RbK3Cl4 (space group Pm-3m) by HSE06 hybrid DFT => average volume per atom 33.3 A^3/atom
Sr3AlO4F (space group I4/mcm) by r2SCAN meta-GGA => average volume per atom 14.1 A^3/atom
Fe2VO4F2 (space group P42/mnm) by r²SCAN+U => average volume per atom 10.6 A^3/atom
BaZrV2O8 (space group P-3m1) by r2SCAN meta-GGA => average volume per atom 16.7 A^3/atom
alpha-RbAlF4 (space group P4/mbm) by HSE06 hybrid DFT => average volume per atom 14.1 A^3/atom; vs experiment: volume = 13.84 Å³/atom (diffraction)
Cs3K2Os2O11 (space group P1) by r2SCAN meta-GGA => average volume per atom 20.5 A^3/atom
KCuO (space group I4/mmm) by DFT (PBE) => average volume per atom 20.5 A^3/atom; vs experiment: volume = 19.82 Å³/atom (diffraction)
RbKFe4S6 (space group Amm2) by r2SCAN meta-GGA => average volume per atom 23.6 A^3/atom